Computed values

DFT (r2SCAN) run on α-Mg2C3, (001)-plane biaxial strain: +2% finished: volume per atom = 12.8 Å³/atom
DFT-PBEsol run on Ca2CuFeO3Se in P4/nmm finished: volume per atom = 13.7 Å³/atom
r2SCAN+SOC run on In3P2Sb in I4/mmm, at 3 GPa finished: volume per atom = 22.5 Å³/atom
DFT (r2SCAN) run on Mg2MnSe3 in Imm2, spins parallel finished: volume per atom = 26.0 Å³/atom
DFT (r2SCAN) run on hexagonal Lu3O in P63/mcm, (10-10)-plane biaxial strain: +1.6% finished: volume per atom = 21.9 Å³/atom
DFT (r2SCAN) run on monoclinic Rb2SrSn2S4 in C2/m finished: volume per atom = 30.6 Å³/atom
DFT-PBEsol run on tetragonal Ag4Al3 in I4mm, (001)-plane biaxial strain: +2.4% finished: volume per atom = 16.5 Å³/atom
HISS run on MnB in I41/amd (remark: doubtful) finished: volume per atom = 9.6 Å³/atom [expt.: MnB (Pnma): volume = 8.58 Å³/atom (diffraction)]
HSE06+D3(BJ) run on monoclinic C8H6Se2 in P21/c, under 1.5 GPa finished: volume per atom = 10.8 Å³/atom
DFT-PBEsol run on trigonal Co6CAs2 in P-31m, under 10 GPa finished: volume per atom = 10.8 Å³/atom
PET-OMAD-S (machine-learned potential) run on Mg2Sc2Pd3Pt9 in Fmm2 finished: volume per atom = 15.1 Å³/atom
MACE-MPA-0 (machine-learned potential) run on monoclinic MgCd2Zn2O5 in C2 finished: volume per atom = 14.0 Å³/atom
hybrid DFT (HSE06) run on BaSrMg2In6 in C222, -3% biaxial strain in the (001) plane finished: volume per atom = 27.7 Å³/atom
DFT-PBEsol run on rhombohedral Mg2Zn2S3Te in R3m finished: volume per atom = 23.1 Å³/atom
DFT (LDA) run on CoGaGe in P4/nmm, -1.2% biaxial strain in the (001) plane (remark: doubtful) finished: volume per atom = 13.4 Å³/atom
MACE-MPA-0 (machine-learned potential) run on orthorhombic UBi2 in Pnma finished: volume per atom = 30.1 Å³/atom [expt.: UBi2 (P4/nmm): volume = 29.33 Å³/atom (diffraction)]
DFT-PBEsol run on monoclinic CrPd2 in P21/m finished: volume per atom = 14.0 Å³/atom
DFT (r2SCAN) run on trigonal In3PAsSb in P3m1 finished: volume per atom = 29.7 Å³/atom
DFT-PBEsol run on trigonal Cs3Rb3Bi2 in P3m1, (0001)-plane biaxial strain: -1.6% finished: volume per atom = 51.3 Å³/atom
PET-OMat-S (machine-learned potential) run on bcc V finished: volume per atom = 13.4 Å³/atom [expt.: volume = 13.82 Å³/atom (diffraction)]
MACE-MPA-0 (machine-learned potential) run on tetragonal TaSbRh6 in P4/mmm, -1.2% strain applied along the [110] axis finished: volume per atom = 15.0 Å³/atom
DFT-PBEsol run on tetragonal Fe4IrRhSi2 in P-4m2 finished: volume per atom = 11.8 Å³/atom
DFT (r2SCAN) run on tetragonal Hf2Sn in I4/mmm finished: volume per atom = 21.7 Å³/atom
DFT (LDA) run on C14H12F12I2N2 in P-1, at 4 GPa finished: volume per atom = 9.1 Å³/atom [expt.: C14H12F12I2N2 (P-1) at ambient pressure: volume = 12.08 Å³/atom (90 K, diffraction)]
MACE-MPA-0 (machine-learned potential) run on tetragonal SnHg3Se4 in I-42m, -1% strain applied along the [100] axis finished: volume per atom = 33.3 Å³/atom
hybrid DFT (HSE06) run on rhombohedral InGa4NAs4 in R3m finished: volume per atom = 21.3 Å³/atom
MACE-MPA-0 (machine-learned potential) run on cubic TiCo in Pm-3m, (110)-plane biaxial strain: -1% finished: volume per atom = 13.2 Å³/atom
r2SCAN+D3(BJ) run on gamma-InSe in R3m, -2% uniaxial strain along [1-100] finished: volume per atom = 29.3 Å³/atom
MACE-MPA-0 (machine-learned potential) run on FeNi3S4 in P-43m, +1% biaxial strain in the (001) plane finished: volume per atom = 16.8 Å³/atom
SG4 run on tetragonal Ge2Si in I4/mcm finished: volume per atom = 17.1 Å³/atom
vdW-DF-cx run on triclinic C8H12O4 in P-1 finished: volume per atom = 8.1 Å³/atom [expt.: volume = 8.83 Å³/atom (296 K, diffraction)]
DFT (r2SCAN) run on PdNi6Cu3Sn2 in P-3m1 finished: volume per atom = 12.6 Å³/atom